Computed values

Task: estimate the LAK result for Ag2Cu3NiSn2 (space group Amm2) (+2% biaxial strain in the (001) plane).
Answer: calculated band gap 0.00 eV

Q: What does GW (G₀W₀@PBE) give for HfPtGe (space group F-43m) (on the lattice of TiPtGe)?
A: The calculated band gap is 1.71 eV.

Task: estimate the HSE06@PBE result for InGa2AlSb4 (space group Pm).
Answer: calculated band gap 0.91 eV

Task: estimate the LDA (VWN) result for MoSeTe (space group P-6m2).
Answer: calculated band gap 0.57 eV

Q: What does r2SCAN+D3(BJ) give for Ga2AlPAs2 (space group I-4m2) (-2.4% biaxial strain in the (100) plane)?
A: The calculated band gap is 1.30 eV.

As measured, Mg (hex, P63/mmc) has a band gap of 0 eV (a metal, no gap).
Q: What does r²SCAN give for bcc Mg?
A: The calculated band gap is 0.00 eV.

Q: What does PBE0@PBE give for MgAl2O4 (space group Imma) (-1.2% biaxial strain in the (010) plane)?
A: The calculated band gap is 7.19 eV.

Task: estimate the r²SCAN result for Sn2SrCaTi4O12 (space group I4/mmm).
Answer: calculated band gap 1.56 eV

Q: What does HSE06@PBE give for GeSi3 (space group Cm) (-0.75% uniaxial strain along [100])?
A: The calculated band gap is 1.03 eV.

As measured, GeO2 (P42/mnm) has a band gap of 4.6 eV (rutile, single crystal, spectroscopic ellipsometry).
Task: estimate the r²SCAN result for tetragonal GeO2.
Answer: calculated band gap 2.18 eV

Task: estimate the LDA result for GeSiO4 (space group Cmmm) (+3% shear strain between [010] and [100]).
Answer: calculated band gap 3.25 eV

Task: estimate the PBE0@PBE result for GeSi5C6 (space group P3m1) (on the lattice of PbSi5C6).
Answer: calculated band gap 3.23 eV

Q: What does r²SCAN give for Mg3Sb2P4 (space group P-43m) (+3.6% biaxial strain in the (001) plane, other dimensions held)?
A: The calculated band gap is 0.00 eV.

Q: What does PBE give for NbMo3N4 (space group P-3m1) (on the lattice of HfMo3N4)?
A: The calculated band gap is 0.00 eV.

Q: What does r²SCAN give for GaAlNP (space group P3m1) (on the lattice of GaAlNAs)?
A: The calculated band gap is 0.00 eV.

Q: What does LAK give for In3GaPAs3 (space group Pmm2) (+0.75% uniaxial strain along [100])?
A: The calculated band gap is 0.53 eV.

In the lab, LiSi2N3 (Cmc21) shows a band gap of 6.4 eV (powder).
Q: What does HSE06@PBE give for LiSi2N3 (space group Cmc21)?
A: The calculated band gap is 6.55 eV.

Task: estimate the HSE06@PBE result for WMoTe4 (space group P-6m2).
Answer: calculated band gap 1.12 eV

Q: What does r2SCAN+D4 give for CuGaSiO4 (space group Cc) (-0.5% biaxial strain in the (001) plane)?
A: The calculated band gap is 0.89 eV.

Task: estimate the PBEsol result for Ni2Si3 (space group P-3m1).
Answer: calculated band gap 0.00 eV

Measurements on ZnSe (P63mc) find a band gap of 2.87 eV (at 15 K, by transmission spectroscopy, on a single crystal).
Task: estimate the PBEsol result for 2H-ZnSe (+3% biaxial strain in the (0001) plane, other dimensions held).
Answer: calculated band gap 1.04 eV

Q: What does PBE give for HfVS4 (space group P-3m1) (-1% biaxial strain in the (0001) plane)?
A: The calculated band gap is 0.00 eV.

Q: What does LDA give for hexagonal Mg2Ni (-1.2% biaxial strain in the (10-10) plane)?
A: The calculated band gap is 0.00 eV.

Q: What does BLYP give for cubic perovskite RbZnF3 (+2.25% shear strain between [110] and [001])?
A: The calculated band gap is 3.62 eV.